Computed values

* Li2 O7 W2 in C2/m, no. 12: PBE calculated smallest direct band-gap energy E_g,dir 4.44 eV [observed: Li2 O7 W2 (P-1): optical gap = 4.03 eV (powder, absorption onset in UV-Vis diffuse reflectance)]
* I1 N1 Pa1 in R-3m, no. 166: HSE06 calculated smallest direct band-gap energy E_g,dir 0.76 eV
* rock-salt InN in Fm-3m: HSE06 calculated smallest direct band-gap energy E_g,dir 1.82 eV [observed: InN (P63mc): band gap = 0.7 eV (300 K, direct)]
* Ba2 Bi1 Te4 Tl1 in Cmmm, no. 65: r²SCAN calculated smallest direct band-gap energy E_g,dir 1.32 eV
* Cu1 Li5 O4 in C2/m, no. 12: HSE06 calculated smallest direct band-gap energy E_g,dir 3.12 eV
* Co1 K2 O3 in P-1, no. 2: r2SCAN+U calculated smallest direct band-gap energy E_g,dir 1.57 eV
* Ba2AgH5 in P4/mmm: HSE06 calculated smallest direct band-gap energy E_g,dir 0.80 eV, crystal density 4.80 g/cm³
* HfZrS6 in Pm: HSE06 calculated smallest direct band-gap energy E_g,dir 2.01 eV
* Ba2 O6 Sr1 W1 in I4/m, no. 87: r2SCANh calculated smallest direct band-gap energy E_g,dir 4.29 eV, crystal density 6.78 g/cm³, energy above the convex hull of competing phases -39 meV per atom
* TaSiICl7 in P1: r2SCAN+rVV10 calculated smallest direct band-gap energy E_g,dir 1.31 eV
* F8 Mn1 Sb1 in P-1, no. 2: r2SCAN+U+rVV10 calculated smallest direct band-gap energy E_g,dir 2.80 eV
* P4 S6 in P21/m, no. 11: HSE06 calculated smallest direct band-gap energy E_g,dir 3.06 eV